alpha-PbF2 (space group Pnma) (+1.2% biaxial strain in the (001) plane) was studied in vdW-DF-cx, where its calculated direct gap E$_{g}$,dir equals 4.498 eV. In the lab, unstrained PbF2 (Fm-3m) shows a band gap of 5.84 eV (298 K, reflectance).